First-principles data

According to r2SCAN meta-GGA, NaPb2PdF11 (P1) has a net magnetization of 0.00 Bohr magnetons per atom. At the r2SCAN meta-GGA level, tetragonal Hf₄SiBi₂ (I4/mcm) shows a net magnetization of 0.00 Bohr magnetons per atom. According to r2SCAN meta-GGA, tetragonal Ti₂Al₅Si (I4̄m2) has a net magnetization of 0.00 Bohr magnetons per atom. According to DFT (PBE), cubic PbPd₃O₄ (Pm3̄n) has a heat of formation of -0.58 eV/atom. At the HSE06 hybrid DFT level, trigonal ZnSi₄P₄Br₂ (P3̄m1) shows a computed E_g^dir of 2.64 eV. According to r2SCAN meta-GGA, ZrPd3 (Pm-3m) has a heat of formation of -0.82 eV/atom. In the lab, ZrPd3 (P63/mmc) shows a formation enthalpy of -338 kJ/mol, or -0.875 eV per atom. According to r2SCAN meta-GGA, Li8MnO6 (R-3) has a volume of 7.9 A^3/atom. According to r2SCAN meta-GGA, Na3LiFe4O8 (P4332) has a volume of 10.1 A^3/atom. At the r²SCAN+rVV10 level, triclinic TaO₂Cl₂ (P1̄) shows a volume of 18.2 A^3/atom. According to r2SCAN meta-GGA, orthorhombic NaRhGeO₄ (Pmc2₁) has a heat of formation of -1.56 eV/atom. According to r2SCAN meta-GGA, Th2Pt2In (Immm) has a net magnetization of 0.00 Bohr magnetons per atom. At the r2SCAN meta-GGA level, monoclinic Li₂MgSnS₄ (P2/m) shows a heat of formation of -1.19 eV/atom. According to DFT (PBE), monoclinic Cs₄CrS₅ (Cc) has a volumetric mass density of 2.99 g/cm³, a signed distance to the hull of all other phases (positive above) of -18 meV atom⁻¹ and an E_coh of 3.20 eV/atom. At the r2SCAN meta-GGA level, orthorhombic NbFeGe (Pnma) shows a site magnetic moment (max.) of 2.62 μ_B, a volume magnetization μ_0M of 0.00 T, an absolute spin polarisation at the Fermi level of 0.0 % and an energy of the lowest non-ferromagnetic order relative to the ferromagnetic state of -37 meV per magnetic atom. According to r2SCAN meta-GGA, MnB2 (P6/mmm) (no spin) has a shear modulus G of 116 GPa and a Young's modulus E of 308 GPa. According to r²SCAN+U, SrV2F6 (P-31m) has a computed bandgap of 2.64 eV. At the HSE06 hybrid DFT level, RbGaSb2 (Cc) shows a computed E_g^dir of 1.66 eV. According to r²SCAN+U, orthorhombic FeO₂ (Pca2₁) has a volume of 9.2 A^3/atom. In the lab, FeO2 (P1) shows a volume of 14.21 Å³/atom (diffraction). According to r²SCAN+U+V, triclinic V₂F₅ (P1̄) (element: V) has an average linear-response Hubbard U (r2SCAN) of 5.66 eV and an average metal–ligand intersite Hubbard V from linear response (r2SCAN) of 1.23 eV. According to r²SCAN+U, tetragonal Na₂W₄O₁₃ (I4/mmm) has a volume of 12.5 A^3/atom. According to DFT (PBE), tetragonal Co₅B₂P (I4/mcm) has a volumetric mass density of 7.88 g/cm³, a signed distance to the hull of all other phases (positive above) of 62 meV atom⁻¹, an E_coh of 5.49 eV/atom and a density of states at the Fermi level of 0.78 per eV per atom. According to r²SCAN+rVV10, Tl2Cd3Se4 (P42/nnm) has a volume of 28.1 A^3/atom. At the GW (G₀W₀@r²SCAN) level, rhombohedral KPF₆ (R3̄) (start: r²SCAN) shows a computed bandgap of 13.33 eV. According to r2SCAN meta-GGA, tetragonal CsTlBaCl₄ (I4/mmm) has a net magnetization of 0.00 Bohr magnetons per atom.